{"formula": "PbNb₃O₆", "sg": "#182", "xc": "MACE-MPA-0 (machine-learned potential)", "single-crystal elastic constant C44 [GPa]": 24.26, "VRH Poisson's ratio": 0.319, "polycrystalline P-wave velocity [km s⁻¹]": 5.536, "vt (polycrystal) [km s⁻¹]": 2.853, "elastic-constant Debye temperature TD [K]": 389.3}
{"formula": "GaAlZn₂Ag₂Se₆", "sg": "#1", "xc": "HSE06", "calculated min. direct gap [eV]": 1.353, "hole effective mass (harmonic mean over directions) [m_0]": 0.837}
{"formula": "Ni₄Co₃", "sg": "#146", "xc": "PET-OMat-S (machine-learned potential)", "remark": "without LO-TO splitting", "highest phonon wavenumber at q = 0 (without LO–TO splitting) [cm⁻¹]": 270}
{"formula": "Cu₃Co₄", "sg": "#139", "xc": "mBEEF", "calculated bandgap [eV]": 0.00}
{"formula": "Ir₃Co₃Cr₂", "sg": "#69", "case": "uniaxial [100] strain of +1.5%", "xc": "PBEsol", "remark": "doubtful", "magnetic moment [μB/atom]": 0.12}
{"formula": "Si", "sg": "Pm-3m", "case": "+1.5% biaxial strain in the (001) plane", "experimental value": "unstrained Si (Fd-3m): volume 20.02 Å³/atom (diffraction)", "xc": "PBEsol", "remark": "doubtful: the k-mesh, or the interpolation on it, may be too coarse", "atomic volume [Å³/atom]": 16.4}
{"formula": "Ru₅Mn", "sg": "#38", "xc": "PBEsol+DMFT", "largest paramagnetic-state d-shell local moment at long times [Bohr magnetons]": 0.702, "largest instantaneous d-shell moment m_inst [Bohr magnetons]": 2.268, "effective mass enhancement": 1.364}
{"formula": "In₂YRbBr₆", "sg": "#146", "case": "(10-10)-plane biaxial strain: +0.8%", "xc": "r2SCAN", "energy relative to the unstrained structure [meV atom⁻¹]": 0.021, "mean in-plane normal stress in the tension-positive convention [GPa]": 0.027}
{"formula": "MoBr₃", "sg": "#221", "xc": "r2SCAN", "remark": "not the ground state; doubtful: the run may have ended in a false, metastable or unconverged electronic or spin state", "DOS near EF (about ±0.2 eV) [states/eV per atom]": 1.425, "average Fermi velocity [10⁵ m/s]": 3.367, "maximum local spin moment [Bohr magnetons]": 0.000}
{"formula": "Sn₃TiTeS₇", "sg": "#6", "case": "with the lattice vectors of ZrSn₃TeS₇", "xc": "HSE06+D3(BJ)", "calculated bandgap [eV]": 0.00}
{"formula": "Mg4Au3In", "sg": "R-3m", "xc": "WC", "DOS near EF (about ±0.2 eV) [states/eV per atom]": 0.280}
{"formula": "Nb2AuAl3", "sg": "R-3m", "xc": "MACE-MPA-0 (machine-learned potential)", "G_Hill [GPa]": 85.45, "E_VRH [GPa]": 217.8, "single-crystal elastic constant C11 [GPa]": 265.2, "single-crystal elastic constant C12 [GPa]": 82.35, "single-crystal elastic constant C13 [GPa]": 114.9, "single-crystal elastic constant C33 [GPa]": 305.0}
{"formula": "WTa₁₁", "sg": "#65", "xc": "PET-OMAD-S (machine-learned potential)", "atomic volume [Å³/atom]": 17.5}
{"formula": "Sn₂In₃PtSr₃", "sg": "#189", "case": "uniaxial [0001] strain of +1%", "xc": "LDA", "DOS near EF (about ±0.2 eV) [states/eV per atom]": 0.405}
{"formula": "PtSiGe", "sg": "#131", "xc": "r2SCAN", "DOS near EF (about ±0.4 eV) [states/eV per atom]": 0.306}
{"formula": "orthorhombic CuSrO₂", "case": "uniaxial [010] strain of +1%", "xc": "HISS", "atomic volume [Å³/atom]": 13.8}
{"formula": "Ti8Cr", "sg": "I4/mmm", "xc": "PET-OMat-S (machine-learned potential)", "remark": "without LO-TO splitting", "highest phonon wavenumber at q = 0 (without LO–TO splitting) [cm⁻¹]": 240}
{"formula": "C4H8Cl2N8Zn", "sg": "P21/c", "case": "at 1.5 GPa", "xc": "HSE06+D3(BJ)", "calculated bandgap [eV]": 5.83}
{"formula": "V₄N", "sg": "#221", "case": "(110)-plane biaxial strain: -1%", "xc": "PBEsol", "atomic volume [Å³/atom]": 11.7}
{"formula": "V2TeSe6", "sg": "P-31m", "case": "on the lattice of Sn2TeSe6", "xc": "rev-vdW-DF2", "DOS near EF (about ±0.2 eV) [states/eV per atom]": 1.105, "electron spin polarization in an energy window around EF [%]": 89.55, "maximum local spin moment [Bohr magnetons]": 1.375}
{"formula": "AgAlSiTe4", "sg": "I-4", "case": "+1.6% uniaxial strain along [001]", "xc": "r2SCAN", "hole effective mass (harmonic mean over directions) [m_0]": 0.330, "energy relative to the unstrained structure [meV atom⁻¹]": 0.678, "uniaxial tensile stress (negative in compression) [GPa]": 0.457}
{"formula": "GeSe₃", "sg": "#11", "case": "(001)-plane biaxial strain: +0.8%", "xc": "r2SCAN+rVV10", "atomic volume [Å³/atom]": 24.9}
{"formula": "C₄OS₅", "sg": "#7", "case": "external pressure of 2 GPa", "experimental value": "C4OS5 (Pc) at ambient pressure: volume 18.66 Å³/atom (294 K, diffraction)", "xc": "rVV10", "atomic volume [Å³/atom]": 16.2}
{"formula": "ZnHg₂Cd₃Te₆", "sg": "#8", "case": "(001)-plane biaxial strain: -3%", "xc": "r2SCAN", "calculated bandgap [eV]": 0.52}
{"formula": "TaAuAgLiTe₄", "sg": "#16", "xc": "PET-OMAD-S (machine-learned potential)", "remark": "without LO-TO splitting", "highest phonon wavenumber at q = 0 (without LO–TO splitting) [cm⁻¹]": 359}
{"formula": "SnCdCu₂S₂Se₂", "sg": "#1", "xc": "r2SCAN", "atomic volume [Å³/atom]": 22.8}
{"formula": "Cu₃AgRu₂", "sg": "#38", "case": "uniaxial [001] strain of +3%", "xc": "r2SCAN+SOC", "DOS near EF (about ±0.2 eV) [states/eV per atom]": 1.042, "energy relative to the unstrained structure [meV atom⁻¹]": 4.680, "uniaxial tensile stress (negative in compression) [GPa]": 3.440}
{"formula": "Fe₅Ge", "sg": "#164", "xc": "PBEsol+DMFT", "largest paramagnetic-state d-shell local moment at long times [Bohr magnetons]": 2.264, "largest instantaneous d-shell moment m_inst [Bohr magnetons]": 2.566}
{"formula": "Cd3Be2S5", "sg": "Imm2", "xc": "r2SCAN", "bulk modulus B0 [GPa]": 72}
{"formula": "CdI2-type HfTe₂", "experimental value": "a = 3.95, c = 6.69 Å (1T)", "xc": "r2SCAN+D3(BJ)", "ρ_calc [g cm⁻³]": 7.821, "average distance from each atom to its closest neighbor [Å]": 2.878, "a [Å]": 3.967, "lattice parameter c [Å]": 6.757, "average Te-site bond length (3 nearest neighbors) [Å]": 2.878}
{"formula": "PdCo₄", "sg": "#139", "case": "(100)-plane biaxial strain: +1.5%", "xc": "PET-OMat-S (machine-learned potential)", "atomic volume [Å³/atom]": 12.1}
{"formula": "ZnAl4Sb4S", "sg": "R3m", "case": "on the lattice of ZnAl4As4S", "xc": "MVS", "hole effective mass (harmonic mean over directions) [m_0]": 0.318}